Crystal, Space group, Case, Functional, Remark, Calculated band gap [eV], measured
Hf4GaO8, "F-43m, no. 216", -1% biaxial strain parallel to (001), HSE03, -, 0.00, -
Nb2VW3, P4/mmm, -, hybrid DFT (HSE06), -, 0.00, -
PTeF3, Pmn21, at 8 GPa, HSE06+D3, -, 2.94, -
MoIrRu3Ni3, "P-4m2, no. 115", keeping the MoIrCo3Ni3 lattice, hybrid DFT (HSE06), -, 0.00, -
cobalt distannide, "I4/mcm, no. 140", "ε_[001] = -1.5%, uniaxial", vdW-DF3-opt2, -, 0.00, -
Mn2SeTe, "Pmmn, no. 59", +3% biaxial strain parallel to (001), LAK, not the ground state, 0.00, "Mn2SeTe (alloy, P63mc): band gap 2.7 eV (film, UV-visible optical transmission)"
YRu2Cd3, "P6/mmm, no. 191", 20 GPa, DFT (r2SCAN), -, 0.00, -
LaLuCu2O5, Cm, +1.2% uniaxial strain along [010], PBEsol+DMFT, -, 0.00, -
KrF3, "P2_1/c, no. 14", -, rVV10, -, 2.06, -
Ga2PAs, Cm, +1% biaxial strain in the (010) plane, HISS, -, 2.19, "unstrained Ga2PAs (alloy, F-43m): band gap 2.0 eV (300 K)"
NbW2S5Te, "Cm, no. 8", -, GFN1-xTB (tight binding), -, 0.00, -
BaPdS2, "Cmcm, no. 63", "biaxially strained by -3% in the (001) plane, cell otherwise fixed", hybrid DFT (HSE06), -, 1.52, -
zinc metastannate, "R32, no. 155", -, HSE06@PBE, -, 2.99, ZnSnO3 (phase not stated): band gap 3.5 eV (1e+20 carriers per cm³)
Pd4NiAgSn2, "P4/nmm, no. 129", -, TPSS, -, 0.00, -
strontium gallate, "Pnma, no. 62", keeping the CaGa2O4 lattice, evGW0@r2SCAN, -, 5.76, unstrained SrGa2O4 (phase not stated): optical gap 4.7 eV (optical absorption)
C4H4N8O2, "P2_1/c, no. 14", 1.5 GPa, HSE06+D3(BJ), -, 3.40, -
GaAlSe2, P-6m2, -, rev-vdW-DF2, -, 1.05, -
BaCaMg4Sb4, "Cmmm, no. 65", keeping the BaCaMg4Bi4 lattice, DFT (LDA), -, 0.30, -
Sn3WTe2S2Se4, "Pm, no. 6", -, N12-SX, -, 0.00, -
1T-niobium diselenide, -, shear strain of +4.5% between the [0001] and [11-20] directions, GFN1-xTB (tight binding), -, 0.00, "unstrained NbSe2 (P63/mmc): band gap 0 eV (a metal, no gap)"
Hf3ZrO8, "P-4m2, no. 115", -2% biaxial strain parallel to (001), DFT (PBEsol), -, 4.42, -
C6H9FO4, "P2_12_12_1, no. 19", -, r2SCAN+D3(BJ), -, 4.65, -
PbO, Amm2, -, evGW@r2SCAN, -, 2.18, PbO (phase not stated): band gap 2.8 eV
In2CuMnS4, "Pmm2, no. 25", -, hybrid DFT (HSE06), -, 0.00, -
silicon ditelluride, "Pa-3, no. 205", "ε_[111] = +0.8%, uniaxial", optB86b-vdW, -, 0.00, -
GaSbAl4N2P4, "Cm, no. 8", -, hybrid DFT (HSE06), -, 1.09, -
CoAsO4, "P2/m, no. 10", -, GW (G₀W₀@HSE06), -, 4.52, -
Hf2Rh2Zn, P4/mbm, -, DFT (PBEsol), -, 0.00, -
FeMoO4Cl, P4/nmm, -, hybrid DFT (HSE06), -, 3.46, -
Li2SrGeS3Se, "Cm, no. 8", -, hybrid DFT (HSE06), -, 2.97, -
C10H2F2O2S2, "C2/c, no. 15", -, HSE06+D3, -, 1.96, -
BaAu2GeS2Se2, P21212, -, M06-2X, -, 3.73, -